When Cr2As (P4/nmm) is measured, the ordered moment is 1.34 μB (for Cr, the larger of two sites' moments, by neutron diffraction, on single crystals and powders).
Q: What does OFR2 give for Cr2As (space group P4/nmm) (remark: doubtful)?
A: The electronic density of states near the Fermi level (within about 0.2 eV) is 0.597 states/eV per atom, the spin polarization ratio near the Fermi energy is -44.59 % and the largest on-site spin moment is 1.727 Bohr magnetons.

Task: estimate the r2SCAN result for the (110) surface of RuPtP (space group F-43m) (3.9 Å film).
Answer: electronic density of states near the Fermi level (within about 0.2 eV) 1.184 states/eV per atom

Q: What does WC give for CuAl2-type NiTa2?
A: The electronic density of states near the Fermi level (within about 0.2 eV) is 0.987 states/eV per atom.

Q: What does HISS give for NbHfCS (space group P-6m2)?
A: The electronic density of states near the Fermi level (within about 0.2 eV) is 0.259 states/eV per atom.

Q: What does HSE06 give for CsCl-type CdLu?
A: The electronic density of states near the Fermi level (within about 0.2 eV) is 0.537 states/eV per atom and the Fermi velocity averaged over the Fermi surface is 7.027 10⁵ m/s.

Q: What does r2SCAN give for the (110) surface of Zr2Hf3CN4 (space group I4/mmm) (4.5 Å slab)?
A: The electronic density of states near the Fermi level (within about 0.2 eV) is 0.450 states/eV per atom.

Q: What does optB86b-vdW give for the (0001) surface of Al2Zn2Pd3 (space group R-3m) (13.6 Å slab)?
A: The electronic density of states near the Fermi level (within about 0.2 eV) is 0.355 states/eV per atom.

Q: What does HSE03 give for the (100) surface of Pd8Cr (space group I4/mmm) (8.2 Å slab) (remark: not the ground state)?
A: The electronic density of states near the Fermi level (within about 0.2 eV) is 0.694 states/eV per atom, the spin polarization ratio near the Fermi energy is 55.94 % and the largest on-site spin moment is 3.611 Bohr magnetons.

Q: What does HSE06 give for a (110) film of MnFeAl2 (about 8 Å thick)?
A: The electronic density of states near the Fermi level (within about 0.2 eV) is 0.280 states/eV per atom, the spin polarization ratio near the Fermi energy is -12.93 % and the largest on-site spin moment is 3.755 Bohr magnetons.

Q: What does r²SCAN+rVV10 give for the (010) surface of CrV4Ti (space group C2/m) (10.4 Å slab)?
A: The electronic density of states near the Fermi level (within about 0.2 eV) is 1.320 states/eV per atom.

Q: What does r2SCAN give for a (001)-oriented film of IrTiSc (~8 Å thick, indexed on the ordered crystal's axes, outermost Sc replaced by Zr)?
A: The electronic density of states near the Fermi level (within about 0.2 eV) is 0.961 states/eV per atom.

Q: What does PBEsol give for the (11-20) surface of Ga4CoRh2La (space group R-3m) (6.2 Å slab)?
A: The electronic density of states near the Fermi level (within about 0.2 eV) is 0.691 states/eV per atom.

Task: estimate the SG4 result for Al2VHf3C2 (space group P3m1).
Answer: electronic density of states near the Fermi level (within about 0.2 eV) 0.461 states/eV per atom

Task: estimate the r²SCAN+D3(BJ)-ATM result for SnY5S4 (space group I4/m).
Answer: electronic density of states near the Fermi level (within about 0.2 eV) 0.388 states/eV per atom

Q: What does r²SCAN+SOC give for the (010) surface of Zn3Cu2Au4 (space group C2/m) (7.6 Å slab) (remark: doubtful)?
A: The electronic density of states near the Fermi level (within about 0.2 eV) is 0.332 states/eV per atom.

Task: estimate the PBEsol result for Al5Ni2CoRu2 (space group P4/mmm) (remark: doubtful).
Answer: electronic density of states near the Fermi level (within about 0.2 eV) 0.457 states/eV per atom

Q: What does HSE06 give for Pd3V2 (space group I4/mmm)?
A: The electronic density of states near the Fermi level (within about 0.2 eV) is 0.659 states/eV per atom.

Task: estimate the r2SCAN result for HfNb2WN4 (space group P-6m2).
Answer: electronic density of states near the Fermi level (within about 0.2 eV) 0.380 states/eV per atom

Q: What does r2SCAN give for the (11-20) surface of CoRh4 (space group R-3m) (4.0 Å slab)?
A: The electronic density of states near the Fermi level (within about 0.2 eV) is 1.301 states/eV per atom, the spin polarization ratio near the Fermi energy is -3.40 % and the largest on-site spin moment is 2.251 Bohr magnetons.

Task: estimate the HSE06 result for the (100) surface of Ga2In2Ca (space group I4/mmm) (6.8 Å slab).
Answer: electronic density of states near the Fermi level (within about 0.2 eV) 0.448 states/eV per atom

Q: What does HSE06 give for a (110)-oriented film of Ag3Y2Ba (~8 Å thick, indexed on the ordered crystal's axes, outermost Ba replaced by Sr)?
A: The electronic density of states near the Fermi level (within about 0.2 eV) is 0.811 states/eV per atom.

Q: What does rev-vdW-DF2 give for the (100) surface of SnAuPd4 (space group C2/m) (4.2 Å slab)?
A: The electronic density of states near the Fermi level (within about 0.2 eV) is 0.804 states/eV per atom.

Q: What does HISS give for the (101) surface of Al3Co2 (space group I4/mmm) (8.6 Å slab)?
A: The electronic density of states near the Fermi level (within about 0.2 eV) is 0.227 states/eV per atom, the spin polarization ratio near the Fermi energy is 21.64 % and the largest on-site spin moment is 1.687 Bohr magnetons.

Task: estimate the PBEsol result for the (110) surface of Ru2ZrSc (space group Fm-3m) (6.8 Å slab).
Answer: electronic density of states near the Fermi level (within about 0.2 eV) 1.084 states/eV per atom

Q: What does r2SCAN give for Ga2ZnY3 (space group P4/mmm) (remark: doubtful)?
A: The electronic density of states near the Fermi level (within about 0.2 eV) is 0.456 states/eV per atom.

Task: estimate the PBEsol result for the (100) surface of Ga2InZnBa (space group Imm2) (11.3 Å slab) (remark: doubtful).
Answer: electronic density of states near the Fermi level (within about 0.2 eV) 0.456 states/eV per atom

Task: estimate the HSE06 result for the (11-20) surface of ScZrSnC (space group P63mc) (6.7 Å film).
Answer: electronic density of states near the Fermi level (within about 0.2 eV) 0.498 states/eV per atom

Q: What does WC give for the (100) surface of HfNi2Ge2 (space group P4/nmm) (7.5 Å slab)?
A: The electronic density of states near the Fermi level (within about 0.2 eV) is 0.610 states/eV per atom.

Task: estimate the r2SCAN result for the (110) surface of ZnRuMnV (space group F-43m) (4.2 Å slab) (remark: doubtful).
Answer: electronic density of states near the Fermi level (within about 0.2 eV) 0.585 states/eV per atom, spin polarization ratio near the Fermi energy -31.36 % and largest on-site spin moment 3.884 Bohr magnetons

Task: estimate the v2-sregTM result for the (11-20) surface of AgPt3 (space group R-3m) (4.1 Å slab).
Answer: electronic density of states near the Fermi level (within about 0.2 eV) 1.641 states/eV per atom

Task: estimate the LDA result for Zn4Cu2Mg (space group R-3m).
Answer: electronic density of states near the Fermi level (within about 0.2 eV) 0.196 states/eV per atom

Task: estimate the PBEsol result for the (100) surface of Ti2Sc2Ge2N (space group I4/mmm) (10.0 Å slab).
Answer: electronic density of states near the Fermi level (within about 0.2 eV) 0.896 states/eV per atom